Calculated properties

vdW-DF3-opt1 predicts that TaVSn2 (I4mm) has a density of states within about 0.4 eV of the Fermi level of 0.801 states/eV per atom and an energy of mixing from VSn and TaSn in the I4/mmm structure of 16.94 meV/atom.
PBEsol+SOC gives rhombohedral lanthanum ferrite (R3̄c, rhombohedral) a density of states within about 0.4 eV of the Fermi level of 0.588 states/eV per atom, a largest spin moment on one atom of 3.168 μB and a largest orbital moment on one atom, in size of 0.061 μB. When LaFeO3 (Pnma) is measured, the ordered moment is 3.77 μB (powder, for Fe, time-of-flight neutron diffraction).